compound & space group & case & experiment & method & remark & result \\
\hline
Ti$_{4}$SnBiN$_{2}$ & P$\bar{6}$m2, hexagonal & - & - & PBEsol & - & average DOS within approximately ±0.4 eV of the Fermi level 0.588 states/eV per atom \\
Zr$_{5}$P$_{2}$S$_{4}$ & R$\bar{3}$m, rhombohedral & C$_{\mathrm{P}}$, substitution level 1/6 & - & rVV10 & - & energy of substitution 0.94 eV \\
ReW$_{2}$S$_{4}$Se$_{2}$ & Cm, monoclinic & - & - & r²SCAN+D3(BJ) & - & average DOS within approximately ±0.2 eV of the Fermi level 0.490 states/eV per atom \\
ordered Ga$_{0.8}$Al$_{0.2}$Sb & I$\bar{4}$m2, tetragonal & (100) facet, film 8.7 angstroms in thickness & Ga0.8Al0.2Sb (alloy, F-43m): band gap 0.94 eV (300 K, cast ingot, p-type 8.6e17 to 2.8e18 cm-3, optical) & PBEsol & - & theoretical E$_{g}$^dir 0.535 eV \\
AlIn8As9 & Cm & middle pair & - & HSE06 & - & d$_{min}$(Al–Al) 6.062 Å \\
Sc$_{3}$AsTe & P2$_{1}$/m, monoclinic & (010) facet, film 3.9 angstroms in thickness & - & r²SCAN+rVV10 & - & average DOS within approximately ±0.2 eV of the Fermi level 0.975 states/eV per atom \\
Co$_{2}$Cu$_{2}$Ni & C2/m, monoclinic & - & - & r²SCAN+rVV10 & - & E$_{f}$ 0.10 eV/atom \\
CsErS2 & R-3m & (11-20) surface, 4.0 Å film & - & PBEsol & - & magnetization M 0.75 μB per atom \\
ScFeSi & I4/mmm & (100) surface, 3.8 Å film & - & HISS & - & average DOS within approximately ±0.2 eV of the Fermi level 0.301 states/eV per atom; spin polarization near the Fermi level -22.16 %; largest on-site spin moment 3.021 μB \\
Ti$_{8}$Co$_{3}$Ni & C2/m, monoclinic & - & - & HSE06 & - & magnetization M 0.20 μB per atom \\
Co$_{2}$P$_{2}$O$_{7}$ & P2$_{1}$/c, monoclinic & (010) facet, film 14.5 angstroms in thickness & - & HISS & not the ground state & ionisation energy 8.67 eV \\
TaNbNi & Fddd, orthorhombic & (010) facet, film 8.4 angstroms in thickness & - & r2SCAN & - & theoretical band gap 0.00 eV \\
In$_{4}$Ga$_{2}$Te$_{3}$Se$_{3}$ & P3m1, trigonal & Ga$_{\mathrm{Se}}^{×}$ (site 2 of 3), 36 atoms/cell & - & r²SCAN+rVV10 & - & total magnetic moment per cell 1 μB; largest on-site spin moment 0.180 μB \\
ordered Cd$_{0.4}$Zn$_{0.6}$Te & Cm, monoclinic & V$_{\mathrm{Te}}^{×}$ (site 4 of 5), pure-element reservoirs, 30-atom supercell & - & r²SCAN+rVV10 & doubtful: it includes the strain energy of another functional's geometry & formation energy 3.28 eV \\
TmS & Fm$\bar{3}$m, cubic & - & ordered moment 4 μB (powder, for Tm, 1.7 K, neutron diffraction) & SOGGA & - & average electron speed at the Fermi level 0.442 10⁵ m/s; spin polarization near the Fermi level -96.21 %; largest on-site spin moment 1.224 μB \\
InSn$_{3}$Se$_{4}$ & P4/mmm, tetragonal & - & - & PET-OMat-S (machine-learned potential) & - & E$_{f}$ -0.44 eV/atom \\